First-principles data

* WMoSi4 (tungsten molybdenum silicide) [#12], +2% biaxial strain in the (001) plane, other dimensions held: PBEsol avg. NN distance r_NN 2.619 angstrom, shortest W–neighbor distance in the first coordination shell 2.625 angstrom, largest W–ligand distance in the first coordination shell 2.667 angstrom
* W2MoO9 [P-3m1], -0.8% uniaxial strain along [0001]: CHGNet 0.3.0 (machine-learned potential) E_strain 0.387 meV atom⁻¹, uniaxial stress (+ tensile, − compressive) -1.031 GPa
* Zn4TeSe3 [#215]: PBE (remark: without LO-TO splitting) highest optical phonon frequency at Γ 196 cm-1
* Hf4ZrN5 (hafnium zirconium nitride) [#166]: PBE density of states within about 0.2 eV of the Fermi energy 0.316 states/eV per atom
* Cd5HgTe6 (cadmium mercury telluride) [#156]: PBEsol theoretical density 6.176 g/cm³, avg. NN distance r_NN 2.811 angstrom, length of lattice vector a 4.586 angstrom, c lattice constant 22.56 angstrom, ⟨d_NN⟩ (Te site, 4-fold coordination) 2.812 angstrom
* SrCeCuO4 (strontium cerium copper oxide) [#107]: PBE theoretical density 6.293 g/cm³, avg. NN distance r_NN 2.077 angstrom, length of lattice vector a 3.787 angstrom, c lattice constant 13.07 angstrom, ⟨d_NN⟩ (Cu site, 5-fold coordination) 1.969 angstrom
* BaSrIrO4 (barium strontium iridium oxide) [#107], -3% biaxial strain in the (001) plane, other dimensions held: PBEsol theoretical E_g 0.00 eV
* RuCrCN [P-6m2]: PBEsol formation energy 0.09 eV per atom
* GeSi2O6 [#5], +1% biaxial strain in the (100) plane: LDA (remark: doubtful) hole effective mass (harmonic mean over directions) 3.640 m0
* cubic perovskite SrCoO3 [Pm-3m]: vdW-DF-C09 net magnetic moment μ 0.49 μB per atom [expt.: net moment 0.5 μB/atom (on a bulk sample)]
* SiSe2 [I-42d]: PET-OMat-S+D3(BJ) (machine-learned potential) lowest ω_opt(Γ) (< 0 if imaginary) 70.62 cm-1
* La2FeAlO6 (lanthanum iron aluminum oxide) [#123]: PBEsol density of states within about 0.2 eV of the Fermi energy 0.250 states/eV per atom, spin polarization P close to the Fermi level -56.74 %, largest atomic spin magnetic moment 1.941 μB
* Hf4Co7Ge6 (hafnium cobalt germanide) [#229]: SevenNet-0 (machine-learned potential) formation energy -0.62 eV per atom
* SnGeSSe [Pm]: PBE0@PBE theoretical E_g 1.51 eV
* rock-salt ZrN [#225]: LDA volume 11.5 Å³ per atom [expt.: volume 11.99 Å³/atom (diffraction)]
* CoRhNiAl3 intermetallic [#156]: PBEsol ⟨ρλ⟩ (orientational average) 9.598 10⁻¹⁶ Ω m², product of resistivity and electron mean free path in the ab plane 9.566 10⁻¹⁶ Ω m², ρλ figure of merit for c-axis transport 9.663 10⁻¹⁶ Ω m²
* calcite-type ScBO3: vdW-DF-cx hole effective mass (harmonic mean over directions) 1.721 m0
* TaP (tantalum phosphide) [#109], -2.4% uniaxial strain along [100]: r2SCAN (remark: without LO-TO splitting) highest optical phonon frequency at Γ 413 cm-1 [expt.: unstrained TaP (I41md): highest zone-centre phonon 411 cm⁻¹ (single crystal, Raman at room temperature)]
* TaNbO5 (tantalum niobium oxide) [#26], +3% biaxial strain in the (010) plane: PBE volume 18.9 Å³ per atom
* YScInN3 [P3m1]: r2SCAN (remark: doubtful: it includes the strain energy of another functional's geometry) formation energy -1.33 eV per atom
* Pb3ZrTi2O9 (lead zirconium titanium oxide) [#25], +2% biaxial strain in the (001) plane: PBE E_strain 3.346 meV atom⁻¹, average in-plane stress (tensile positive) 1.903 GPa
* Sn4C9Si3 [#156]: PET-MAD-S 1.6 (machine-learned potential) volume 12.8 Å³ per atom
* NbO [Pm-3m], -1% biaxial strain in the (001) plane: PBE lowest ω_opt(Γ) (< 0 if imaginary) 140.3 cm-1
* CuZn2O3 [Imm2]: PBE density of states within about 0.2 eV of the Fermi energy 0.584 states/eV per atom, spin polarization P close to the Fermi level -72.02 %, largest atomic spin magnetic moment 0.549 μB